First-principles data

trigonal PbGe₁₂Si₃ [P3m1, No. 156] was studied in r2SCAN meta-GGA, where its volume per atom equals 23.2 A^3/atom.
L10 CrPt was studied in HSE12, where its volume per atom equals 15.0 A^3/atom.
rhombohedral PbCdSTe [R3m, No. 160] was studied in BEEF-vdW, where its volume per atom equals 36.0 A^3/atom.
Within r²SCAN+rVV10, monoclinic GaCl₂I [C2/m, No. 12] (at 3 gigapascals) is found to have a volume per atom of 27.8 A^3/atom.
Within HSE06 hybrid DFT, BaSr3Mg2SbAs3 [Cm] is found to have a volume per atom of 31.3 A^3/atom.
trigonal Hf₂Sn₃S₁₀ [P3̄m1, No. 164] was studied in optPBE-vdW, where its volume per atom equals 23.8 A^3/atom.
Within rVV10, SnZn3Se2Te2 [R3m] is found to have a volume per atom of 28.5 A^3/atom.
Within SevenNet-0 (machine-learned potential), TmZn2 [Imma] is found to have a volume per atom of 19.5 A^3/atom. As measured, TmZn2 (Imma) has a volume of 19.50 Å³/atom (diffraction).
Within PET-OMat-S (machine-learned potential), trigonal Na₂ThAs₂ [P3̄m1, No. 164] (+1.2% (112̄0) biaxial strain) is found to have a volume per atom of 27.2 A^3/atom.
Sr2PdAl2Ga [P-6m2] was studied in DFT (PBEsol), where its volume per atom equals 25.2 A^3/atom.
orthorhombic GaAl₃N₃P [Amm2, No. 38] (at 1.5 gigapascals) was studied in DFT-LDA, where its volume per atom equals 12.4 A^3/atom.
Within DFT (PBEsol), rhombohedral PdB₄ [R3̄m, No. 166] is found to have a volume per atom of 8.1 A^3/atom.
Within r2SCAN meta-GGA, delta′-niobium mononitride is found to have a volume per atom of 10.7 A^3/atom. When NbN (P63/mmc) is measured, the volume is 10.55 Å³/atom (diffraction).
ZrWN [Imma] was studied in DFT (PBEsol), where its volume per atom equals 13.3 A^3/atom.
Within r2SCAN meta-GGA, rhombohedral CaCu₄P₂ [R3̄m, No. 166] (-0.5% (0001) biaxial strain) is found to have a volume per atom of 14.6 A^3/atom.
Within r²SCAN+rVV10, rhombohedral Bi2Te3 [R-3m] is found to have a volume per atom of 35.0 A^3/atom. In experiments on it, the volume is 33.95 Å³/atom (diffraction).
Within WC, hexagonal NbAuAl [P6₃/mmc, No. 194] is found to have a volume per atom of 16.5 A^3/atom.
tetragonal YPt₃Ga₄ [P4/mmm, No. 123] was studied in DFT (PBEsol), where its volume per atom equals 17.9 A^3/atom.
Within N12-SX, cubic Hg₃PbS₄ [P4̄3m, No. 215] is found to have a volume per atom of 28.1 A^3/atom.
Within HSE06 hybrid DFT, monoclinic CsAuO₂ [C2/m, No. 12] is found to have a volume per atom of 21.1 A^3/atom.
orthorhombic YPd [Cmcm, No. 63] was studied in HSE06 hybrid DFT, where its volume per atom equals 22.4 A^3/atom.
trigonal RuCoNiAl₃ [P3m1, No. 156] was studied in SCAN, where its volume per atom equals 11.9 A^3/atom.
CdHg2In3Sb3Se3 [Cm] was studied in HSE06 hybrid DFT, where its volume per atom equals 32.4 A^3/atom.
tetragonal TiNi₅Al₄ [P4/mmm, No. 123] was studied in DFT (PBEsol), where its volume per atom equals 12.0 A^3/atom.